Computed values

[optB88-vdW] Na₂Re₂AsP (space group P4mm), neutral Na vacancy (V(Na)) (next to 1 As, 4 Na, 4 P and 4 Re), biaxially strained by +3% in the (001) plane, supercell of 24 atoms, pure-element chemical potentials (remark: doubtful: it includes the strain energy of another functional's geometry): energy of formation = 1.09 eV
[r2SCAN+D3(BJ)] Sr₂ZrTiO₆ (space group I4/m), (100) surface, film 11.2 angstroms in thickness: electron affinity (EA) = 2.94 eV
[PBE] orthorhombic CoTe2 (space group Pnnm), (001) surface, 3.9 Å film: theoretical energy gap = 0.00 eV; vs experiment: bulk CoTe2 (Pnnm): band gap 0 eV (a metal, no gap)
[PBEsol] NbNiAl₂ (space group I4̄m2), (100) surface, film 7.5 angstroms in thickness: E_surf = 2.01 J m-2
[LDA] WMoIrCo₂Cu₃ (space group Pm) (remark: doubtful: it includes the strain energy of another functional's geometry): ΔHf = 0.12 eV per atom
[HSE06@PBE] hexagonal trisodium antimonide, (0001) surface, film 19.1 angstroms in thickness: theoretical minimum direct band gap = 1.052 eV; vs experiment: Na3Sb (hexagonal, Na3As type, P63/mmc): band gap 1.1 eV (n-type)
[PBE0@PBE] aluminium nitride (space group F4̄3m), (110) surface, film 10.9 angstroms in thickness: electron affinity (EA) = 2.41 eV; vs experiment: AlN (wurtzite, P63mc): electron affinity 1.9 eV (298 K)
[PBEsol] ZrTaN₂ (space group P6̄m2), neutral Ta-on-Zr antisite (Ta(Zr)), cell size N_atoms = 36: DOS within ~0.4 eV of EF = 0.343 states/eV per atom
[HSE06] Ti₄PdPt₃Ge₄ (space group P4̄3m): theoretical widest band gap in the vicinity of the Fermi level = 1.367 eV, theoretical energy separation between the highest filled and lowest empty states = 1.367 eV
[PBEsol] Ag₂Nb₄O₁₁ (space group R3c), Cl-for-O substitution (Cl(O)) (site 5 of 5), substituted fraction x = 1/22: theoretical widest band gap in the vicinity of the Fermi level = 2.013 eV, theoretical energy separation between the highest filled and lowest empty states = 0.000 eV; vs experiment: undoped Ag2Nb4O11 (R3c): band gap 3.1 eV
[PET-OMAD-S (machine-learned potential)] AlGa₃Te₂Se₂, sheet: ΔHf = -0.40 eV per atom
[PBEsol] CaMnSi (space group P4/nmm), neutral Si-on-Mn antisite (Si(Mn)), cell size N_atoms = 24: DOS within ~0.4 eV of EF = 0.699 states/eV per atom, spin polarization around the Fermi energy = -12.22 %, total magnetization of the cell = 12.65 μ_B, maximum local spin moment = 1.954 μ_B
[PBEsol] K₂PdO₂ (space group Immm), (010) surface, film 10.5 angstroms in thickness: avg. NN distance rNN = 2.227 Å, extent of the slab's atomic coordinates along the surface normal = 7.979 Å, minimum distance between any two atoms = 2.045 Å
[PBEsol] ScGa₂N₃ (space group Cmc2₁) (remark: doubtful: the cell and its end members may not have kept one structure): excess enthalpy over a mechanical mixture of P63mc GaN and P63mc ScN = 96.51 meV per atom
[PBEsol] NiAs-type magnesium telluride, (101̄0) surface, film 10.9 angstroms in thickness: IP = 5.68 eV
[rev-vdW-DF2] GeSb₂Se₂Te₂ (space group R3m): ΔHf = -0.18 eV per atom